Calculations on C15 TaV2 (Fd-3m) with PBEsol+SOC yield a density of states within about 0.2 eV of the Fermi energy of 1.362 states/eV per atom. Calculations on PbZrO3 (R-3c) (+4.5% shear strain between [1-100] and [0001]) with WC yield an average electron effective mass of 0.33 m0. Calculations on Sr3Pd3Ga2Sn (Amm2) with HSE06 yield a density of states within about 0.4 eV of the Fermi energy of 0.363 states/eV per atom. Calculations on LiBC (P63/mmc) with GGA-PBEsol yield a harmonic mean of the directional hole effective masses of 0.601 m0. With M06-SX, we obtain for Ca3OTe2 (P-3m1) an atomic volume of 25.6 Å^3/atom. Calculations on monoclinic Si7C (Pm, monoclinic) (+2% biaxial strain in the (100) plane) with LDA yield a density of states within about 0.2 eV of the Fermi energy of 0.077 states/eV per atom. Calculations on orthorhombic CoGaGe (Pnma, orthorhombic) (-0.75% biaxial strain in the (001) plane) with r²SCAN yield a cell parameter a of 7.711 Å, a unit-cell parameter b of 3.949 Å, a lattice parameter c of 5.615 Å, a calculated density of 7.820 g/cm3, an average nearest-neighbor distance of 2.373 Å and a smallest first-neighbour distance of cobalt of 2.360 Å. Calculations on cubic NaBa4Ta3O12 (Im-3m, cubic) (+1.5% shear strain between [110] and [001]) with r²SCAN yield a theoretical bandgap of 3.52 eV. With r²SCAN, we obtain for orthorhombic IrCo6Ni5 (Cmmm, orthorhombic) (+4.5% uniaxial strain along [001]) a cell parameter a of 3.609 Å, a unit-cell parameter b of 9.878 Å, a lattice parameter c of 7.559 Å, a calculated density of 10.34 g/cm3, an average nearest-neighbor distance of 2.429 Å and a smallest first-neighbour distance of iridium of 2.479 Å. When CoB (Pnma) is measured, the volume is 7.86 Å³/atom (diffraction). Calculations on hexagonal CoB (P-6m2, hexagonal) with HSE06 yield an atomic volume of 8.0 Å^3/atom. With MGGAC, we obtain for tetragonal CHN (I4mm) (at 4 GPa) an average electron effective mass of 1.28 m0. With r²SCAN, we obtain for hexagonal PuF3 (P63/mmc, hexagonal) (+1.6% uniaxial strain along [11-20]) a maximum local spin moment of 4.992 μB. With PET-OMat-S (machine-learned potential), we obtain for CaIr2Sn7 (I4/mmm) (remark: without LO-TO splitting) a maximum zone-center phonon frequency (no LO-TO splitting) of 176 cm⁻¹. With GGA-PBEsol, we obtain for Li2AgCl (Cmcm) a density of states within about 0.2 eV of the Fermi energy of 0.139 states/eV per atom. With GGA-PBEsol, we obtain for orthorhombic CaCu2O3 (Pmmn, orthorhombic) (+1% biaxial strain in the (001) plane) a density of states within about 0.4 eV of the Fermi energy of 0.287 states/eV per atom, an energy relative to the unstrained structure of 1.414 meV per atom and a ⟨σ∥⟩ (tension positive) of 1.801 GPa. With GW (G₀W₀@HSE06), we obtain for rhombohedral CaBi2GeO6 (R3, rhombohedral) (on the lattice of CaBi2NbO6) a strong-absorption onset (α = 10 μm⁻¹) of 4.327 eV, a R(589 nm) of 15.48 %, a n at 589 nm of 2.297, an Im(ñ) at 589 nm of 0.000, a n at 193 nm of 2.387 and an Im(ñ) at 193 nm of 1.591. Experimentally, CHN5O3 (Cc) has a = 7.995, b = 9.14, c = 6.227 Å (single crystal, 173 K, single-crystal X-ray diffraction, on the paper's own axes). With HSE06+D3, we obtain for monoclinic CHN5O3 (Cc, monoclinic) (remark: doubtful: two programs disagree under rVV10) a unit-cell parameter b of 9.098 Å. With GGA-PBEsol, we obtain for orthorhombic HfCuSi (Pnma, orthorhombic) an atomic volume of 14.8 Å^3/atom. Calculations on orthorhombic BaAu (Pnma, orthorhombic) with PBEsol+D3(BJ) yield a density of states within about 0.2 eV of the Fermi energy of 0.637 states/eV per atom. Calculations on Hf5CrCo4 (P4/mmm) with r²SCAN yield a density of states within about 0.2 eV of the Fermi energy of 0.635 states/eV per atom, a spin polarisation near the Fermi level of -5.28 % and a maximum local spin moment of 2.151 μB. Calculations on tetragonal Co3Pd5 (P4/mmm, tetragonal) (+3% biaxial strain in the (001) plane) with TM yield a total magnetic moment per atom of 0.94 μB per atom. Calculations on tetragonal MoFe2Pt3 (P4/mmm, tetragonal) (-1.6% biaxial strain in the (001) plane) with BLYP yield a total magnetic moment per atom of 1.06 μB per atom. Calculations on a sheet of Hg6TeS3Se2 (+2.4% biaxial strain in its plane) with SCAN yield a theoretical bandgap of 0.53 eV. Calculations on orthorhombic BaCeGe2 (Cmcm, orthorhombic) with GGA-PBEsol yield an atomic volume of 27.7 Å^3/atom. Calculations on rhombohedral ZrTiPd2Si2 (R3m, rhombohedral) with r²SCAN yield an atomic volume of 17.7 Å^3/atom. With GW (G₀W₀@r2SCAN), we obtain for orthorhombic Li8SnGeO8 (Amm2, orthorhombic) (+4.5% shear strain between [010] and [001]) a theoretical bandgap of 5.98 eV. Calculations on Ag2WBr6 (R-3) (+1.5% biaxial strain in the (0001) plane) with LDA yield an atomic volume of 25.4 Å^3/atom. With HSE06, we obtain for tetragonal Rb5CuO2Te (P4/mmm, tetragonal) (on the lattice of Cs5CuO2Te) a theoretical bandgap of 1.87 eV. Calculations on monoclinic Cs4MgCdSn2 (Cm, monoclinic) with r2SCANh yield a theoretical bandgap of 0.85 eV. In experiments on C6H8O5 (P2/c) at ambient pressure, the volume is 8.54 Å³/atom (203 K, diffraction). Calculations on monoclinic C6H8O5 (P2/c, monoclinic) (at 2 GPa) with rVV10 yield an atomic volume of 7.7 Å^3/atom. When GaP (F-43m) is measured, the band gap is 2.25 eV (p-type). Calculations on GaP (Pa-3) with HSE06 yield a theoretical bandgap of 0.90 eV. With PET-MAD-S 1.6 (machine-learned potential), we obtain for hexagonal Sr5Ga5Si (P-6m2, hexagonal) a ΔEf of -0.50 eV/atom.